Computed values

1. TaFePb2O6 [Fm-3m], +2% uniaxial strain along [111]: DFT (PBEsol) (remark: not the ground state) largest atomic spin magnetic moment 4.003 Bohr magnetons, σ (uniaxial, tension positive) 4.093 GPa [lab value: unstrained TaFePb2O6 (alloy, R3m): ordered moment 3.08 μB (for Fe, 10 K, neutron powder diffraction)]
2. MnTiSr2O6 [P4/mmm]: PW91 (remark: not the ground state) largest atomic spin magnetic moment 2.643 Bohr magnetons